Calculated properties

r2SCAN+SOC gives tetragonal PtCuCaGe$_2$ (I-4m2) a density of states within about 0.2 eV of the Fermi level of 0.431 states/eV per atom. r2SCAN+rVV10 gives cotunnite hafnium oxide (Pnma) a median energy of the optical transitions of 9.476 eV. In the lab, undoped PdBaI4O12 (P1) shows a band gap of 1.97 eV (UV-vis diffuse reflectance). HSE06 gives a neutral oxygen-site vacancy (VO) (site 4 of 12) in triclinic PdBaI$_4$O$_{12}$ (P1) (36-atom cell) a computed widest gap near the Fermi level of 3.009 eV and a computed gap between filled and empty levels of 3.009 eV. MACE-MPA-0 (machine-learned potential) predicts that Ni2InGa2 (P-3m1) has a volume of 16 Å³ per atom. PET-OMAD-S (machine-learned potential) gives monoclinic Sn$_2$In$_2$Cu (C2/c) an energy of formation of 0.0 eV per atom. AM05 gives orthorhombic IrY$_3$O$_7$ (Cmcm) a net moment of 0.2 μB per atom. r2SCAN predicts that P substituting for Si (site 1 of 2) in Sn3Ge2Si (Pmm2) (1 in 4) has a density of states within about 0.4 eV of the Fermi level of 0.114 states/eV per atom. r2SCAN gives the (100) face of monoclinic AlGa$_2$As$_3$ (C2) (18.0 Å film) an ionization potential of 5.3 eV. HSEsol predicts that the (100) face of tetragonal CoCuLaP$_2$ (I-4m2) (7.9 Å film) has a density of states within about 0.2 eV of the Fermi level of 0.327 states/eV per atom. HSE06 predicts that the (100) face of tetragonal ordered GaP$_{0.2}$As$_{0.4}$Sb$_{0.4}$ (I-4m2) (6.2 Å film) has a computed band gap of 0.5 eV. r2SCAN+SOC gives tetragonal ordered Ta$_{0.8}$Nb$_{0.2}$Mo (P4/mmm) a density of states within about 0.2 eV of the Fermi level of 0.658 states/eV per atom. r2SCAN predicts that a neutral iron-site vacancy (VFe) in tetragonal Ni$_4$Co$_2$FeMn (P4mm) (32-atom cell, from the pure elements) has a defect formation energy of 2.3 eV.